{"compound": "WO3 (tungsten trioxide)", "space_group": "R-3c", "method": "DFT (r2SCAN)", "calculated bandgap energy [eV]": 1.35, "observed": "WO3 (P21/c): band gap = 2.8 eV (approximate)"}
{"compound": "C16H10Br12", "space_group": "P-1", "method": "hybrid DFT (HSE06)", "calculated bandgap energy [eV]": 3.34}
{"compound": "Sr2Co2P2N", "space_group": "C2/m", "method": "DFT (r2SCAN)", "calculated bandgap energy [eV]": 0.00}
{"compound": "Tl2HgGeSe4", "space_group": "I-42m", "method": "hybrid DFT (HSE06)", "calculated bandgap energy [eV]": 1.17, "observed": "band gap = 1.28 eV (tetragonal I-42m, 300 K, optical absorption)"}
{"compound": "Zr4PtZn", "space_group": "I422", "method": "DFT (r2SCAN)", "calculated bandgap energy [eV]": 0.00}
{"compound": "CsScCl2F2", "space_group": "P4/mmm", "method": "r2SCAN+rVV10", "calculated bandgap energy [eV]": 4.89}
{"compound": "C26H18N8O6", "space_group": "P-1", "method": "r2SCAN+rVV10", "calculated bandgap energy [eV]": 0.94}
{"compound": "FePd4Ag2", "space_group": "R-3m", "method": "DFT (r2SCAN)", "calculated bandgap energy [eV]": 0.00}
{"compound": "RbLi2ScBr6", "space_group": "R-3", "method": "hybrid DFT (HSE06)", "calculated bandgap energy [eV]": 4.66}
{"compound": "KGeICl2", "space_group": "P2_1/m", "method": "hybrid DFT (HSE06)", "calculated bandgap energy [eV]": 2.81}
{"compound": "TlPrP2S7", "space_group": "P21/c", "method": "hybrid DFT (HSE06)", "remark": "4f levels left out", "calculated bandgap energy [eV]": 3.37}
{"compound": "Ti2Pd2Au", "space_group": "Cmcm", "method": "DFT (r2SCAN)", "calculated bandgap energy [eV]": 0.00}
{"compound": "Ti6NbIn", "space_group": "Pm-3", "method": "DFT (r2SCAN)", "calculated bandgap energy [eV]": 0.00}
{"compound": "As4Te3", "space_group": "R-3m", "method": "hybrid DFT (HSE06)", "calculated bandgap energy [eV]": 0.00}
{"compound": "KTlAgCl3", "space_group": "P2_1/m", "method": "hybrid DFT (HSE06)", "calculated bandgap energy [eV]": 3.50}
{"compound": "LaSeF (lanthanum fluoride selenide)", "space_group": "P-6m2", "method": "hybrid DFT (HSE06)", "calculated bandgap energy [eV]": 2.16, "observed": "LaSeF (P4/nmm): band gap = 2.3 eV (powder, diffuse reflectance)"}
{"compound": "TaFeCoSn", "space_group": "F-43m", "method": "hybrid DFT (HSE06)", "calculated bandgap energy [eV]": 0.00}
{"compound": "Tl6MnBr8", "space_group": "Fm-3m", "method": "hybrid DFT (HSE06)", "calculated bandgap energy [eV]": 2.97}
{"compound": "Rb6Zn2O5", "space_group": "C2/m", "method": "DFT (r2SCAN)", "calculated bandgap energy [eV]": 1.84}
{"compound": "Ba2YMg2Bi4", "space_group": "C2/m", "method": "r2SCAN+rVV10", "calculated bandgap energy [eV]": 0.00}
{"compound": "Sr8Mg2In", "space_group": "Imm2", "method": "DFT (r2SCAN)", "calculated bandgap energy [eV]": 0.00}
{"compound": "C14H38N8NiO12", "space_group": "P-1", "method": "hybrid DFT (HSE06)", "calculated bandgap energy [eV]": 2.99}
{"compound": "Ba6CuIn2N", "space_group": "C2/m", "method": "DFT (r2SCAN)", "calculated bandgap energy [eV]": 0.00}
{"compound": "Cu5RuBr12", "space_group": "C2/m", "method": "r2SCAN+U+rVV10", "calculated bandgap energy [eV]": 0.11}
{"compound": "KAgClF", "space_group": "P6_3mc", "method": "hybrid DFT (HSE06)", "calculated bandgap energy [eV]": 3.55}
{"compound": "CsTl2Pb", "space_group": "P2_1/m", "method": "DFT (r2SCAN)", "calculated bandgap energy [eV]": 0.00}
{"compound": "Sr2Ca6Mn7FeO24", "space_group": "Amm2", "method": "hybrid DFT (HSE06)", "calculated bandgap energy [eV]": 0.00}
{"compound": "Na2MgNpS4", "space_group": "P2/m", "method": "hybrid DFT (HSE06)", "calculated bandgap energy [eV]": 2.70}
{"compound": "NaCuH3", "space_group": "P-1", "method": "hybrid DFT (HSE06)", "calculated bandgap energy [eV]": 2.49}
{"compound": "Ca2BiMnO6", "space_group": "C2/m", "method": "hybrid DFT (HSE06)", "calculated bandgap energy [eV]": 1.68}
{"compound": "LiY(CN2)2", "space_group": "Pbcn", "method": "hybrid DFT (HSE06)", "calculated bandgap energy [eV]": 4.85}
{"compound": "IrVTe4", "space_group": "Cm", "method": "hybrid DFT (HSE06)", "calculated bandgap energy [eV]": 0.00}